At the PBE level, a free-standing 2D crystal of Bi2Te2Se (R-3m, no. 166) (1-layer-thick film) shows a mean electron effective mass of 0.09 electron masses. At the PBEsol level, Si_N in c-BN (on 1 of 27 sublattice sites) (remark: doubtful: the moment doesn't fit the electron count, so bands are partly filled on this k-mesh) shows a net spin moment of the cell of 0.778 μB and a largest spin moment on one atom of 0.149 μB. At the PBE level, P substituting for Ge in GeSi5 (P-1) (1 in 4) (remark: doubtful: it includes the strain energy of another functional's geometry) shows a substitution energy of 0.21 eV. According to PBEsol, NiAl7 (I4/mmm) has a density of states within about 0.4 eV of the Fermi level of 0.347 states/eV per atom, a shear modulus (Hill average) of 55.52 GPa, a Young's modulus (Hill average) of 140.6 GPa, an elastic constant C11 of 174.3 GPa, an elastic constant C12 of 68.56 GPa and an elastic constant C13 of 59.12 GPa. At the PBE+D3(BJ) level, a free-standing 2D crystal of MoSeTe (P63mc, no. 186) (1-layer-thick film) (remark: doubtful) shows an ionization potential of 4.75 eV. When AlAs (F-43m) is measured, the bulk modulus is 74 GPa (zincblende). At the PBEsol level, zinc-blende AlAs (F-43m) shows a bulk modulus of 72 GPa. According to LDA, In3Al2P4As(11-20) surface (R3m, no. 160) (4.0 Å thick film) has an ionization potential of 5.75 eV. According to PBEsol, CaMn2Ge2(100) surface (I4/mmm, no. 139) (3.9 Å thick film) has a surface energy of 1.58 J/m². When GaSe (phase not stated) is measured, the electron affinity is 3.35 eV. At the HSE06@PBE level, a free-standing 2D crystal of 2H beta-GaSe (2 layers thick) shows an electron affinity of 3.66 eV. At the PBEsol level, RhPb2(101) surface (I4/mcm, no. 140) (11.0 Å thick film) shows a surface energy of 0.73 J/m². At the MACE-MPA-0 (machine-learned potential) level, Ge2N2O (Cmc21, no. 36) shows a shear modulus (Hill average) of 50.53 GPa, a Young's modulus (Hill average) of 125.6 GPa, a Poisson's ratio (Hill average) of 0.243, a longitudinal speed of sound in a polycrystal of 5.787 km/s, a transverse speed of sound in a polycrystal of 3.373 km/s and an elastic Debye temperature of 460.5 K. According to LAK, a free-standing 2D crystal of SnSb2Te4 (R-3m, no. 166) (2 layers thick) has an electron affinity of 4.03 eV. According to HSE06@PBE, CsKO(110) surface (F-43m, no. 216) (4.7 Å thick film) has a calculated smallest direct gap of 2.279 eV. At the r2SCAN+SOC level, a neutral Zr vacancy in HfZrC2 (R-3m) (28-atom cell) shows a density of states within about 0.4 eV of the Fermi level of 0.287 states/eV per atom. In the lab, MgCuAl2 (Cmcm) shows a formation enthalpy of -63.3 kJ/mol. At the PET-OMat-S (machine-learned potential) level, S-phase MgCuAl2 shows a formation energy of -0.18 eV per atom. According to PBEsol, FePd(10-10) surface (P63/mmc, no. 194) (4.6 Å thick film) has a density of states within about 0.2 eV of the Fermi level of 0.655 states/eV per atom, a spin polarisation near the Fermi level of -52.30 % and a largest spin moment on one atom of 3.000 μB.